trigonal Sc3N2S (P-3m1, No. 164) / GGA-PBEsol / electron-phonon resistivity at 300 K 14.6 μΩ cm
tetragonal YBeAl2B (I4mm, No. 107) / r²SCAN / heat of formation -0.36 eV atom⁻¹
tetragonal RaBeBr4 (I41/a, No. 88) / r2SCAN+rVV10 / net spin moment 0.00 μ_B/atom
YMgPd (P-62m) / r2SCAN, for the best-conducting or the mean polarisation / lowest plasmon energy for the electric field along the most conductive direction or averaged over directions 11.77 eV
Mg2SiSe4 (Pnma) / r2SCAN+rVV10 / density 4.03 g/cm^3 / decomposition energy ΔEd (compound minus competing phases) -26 meV per atom / cohesive energy 3.83 eV atom⁻¹
rhombohedral SnSbTe2Cl (R3m, No. 160) / an optimally tuned hybrid (PBE-based) / tuned fraction of short-range exact exchange 20.4 % / spread Ω of the Wannier function used in the optimal tuning 6.17 Å²
monoclinic TlC2O2 (C2/m, No. 12) / r2SCAN+rVV10 / volume 16.0 Å^3/atom
rhombohedral Ge2Sb2Te5 (R-3m, No. 166) / r2SCAN+D4 with independent particles and r2SCAN+D4's gap / IPA optical dielectric constant 44.81 / polarization-dependent absorption edge shift 0.17 eV; vs measured: Ge2Sb2Te5 (alloy, Fm-3m): electronic permittivity 37.1 (film, FTIR reflectance and ellipsometry)
ThSiI (P-3m1) / r2SCAN+rVV10, from the optical spectrum / ωp,intra 3.92 eV
hexagonal TiV4B4P3 (P-6m2, No. 187) / phonons alone in PBEsol, at 300 K / electron λ_mfp(300 K) 11.5 nm
tetragonal LiBTe2 (I-42d, No. 122) / DD-r2SCANH with spin-orbit coupling / computed bandgap energy 2.00 eV
rhombohedral La2OsI2 (R-3m, No. 166) / rev-vdW-DF2 / heat of formation -0.81 eV atom⁻¹
rhombohedral SnNb2O6 (R3, No. 146) / an independent-particle absorption spectrum (r2SCAN, shifted to HSE06's gap) / birefringence Δn at 589 nm 0.055 / 589 nm refractive index 2.38 / computed absorption onset offset E_onset − Eg 0.04 eV
orthorhombic RaInPbH (Pmn21, No. 31) / HSE / computed bandgap energy 0.31 eV
SrRe2O8 (P4/nnc) / r²SCAN / net spin moment 0.00 μ_B/atom
orthorhombic LiBaBr3 (Cmcm, No. 63) / HSE / computed smallest direct gap 5.45 eV
tetragonal Hg2SnCl6 (I-4, No. 82) / HSE / computed smallest direct gap 2.86 eV
tetragonal MoReAl2Ge2 (P4mm, No. 99) / anisotropic Eliashberg theory in PBEsol / anisotropic Eliashberg Tc 0.0 K
triclinic GaB2F7 (P1, No. 1) / r2SCAN+D4 / net spin moment 0.00 μ_B/atom
trigonal La2O2Se (P-3m1, No. 164) / r²SCAN / conduction-band effective mass 1.00 m₀
Y2NbO4N (Pnma) / HSE / computed smallest direct gap 4.22 eV
orthorhombic ThTe3 (Cmcm, No. 63) / r2SCAN+rVV10 / plasma frequency averaged over directions in the layer plane 5.96 eV
K3Nb(O2)4 (I-42m) / DD-r2SCANH with spin-orbit coupling / computed bandgap energy 6.95 eV
hexagonal LiBeSb (P63mc, No. 186) / r²SCAN / computed bandgap energy 1.12 eV
TaIrZn (Cmcm) / linear response in PBEsol / electron-phonon coupling constant λ 0.72
trigonal ThGa2C2 (P-3m1, No. 164) / vdW-DF3-opt2 / density 9.31 g/cm^3 / decomposition energy ΔEd (compound minus competing phases) 538 meV per atom / electronic density of states at the Fermi level N(EF) 0.33 per eV per atom
hexagonal Nb2BS (P63/mmc, No. 194) / r²SCAN / electron-phonon resistivity at 300 K 19.2 μΩ cm
orthorhombic Lu2FeN3 (Immm, No. 71) / r²SCAN / max. atomic moment 2.17 μB / saturation magnetization 0.00 T / E(lowest non-FM order) − E(FM) -186 meV per magnetic atom
PaGeSb (P4/nmm) / r²SCAN / heat of formation -0.52 eV atom⁻¹
monoclinic Y6B7F6 (C2/m, No. 12) / r2SCAN+rVV10 / heat of formation -2.23 eV atom⁻¹
MgZr3N (Pm-3m) / GGA-PBEsol / volume 18.0 Å^3/atom
LiIrSe2 (P-3m1) / HSE / computed smallest direct gap 1.81 eV